Benchmark for TlC4O2F2 (P-1)

Volume: calculated: r2SCAN+rVV10 12.67 Å³/atom; r2SCAN meta-GGA 13.33 Å³/atom; DFT (PBEsol) 13.67 Å³/atom | measured: 13.59 Å³/atom (293 K, diffraction)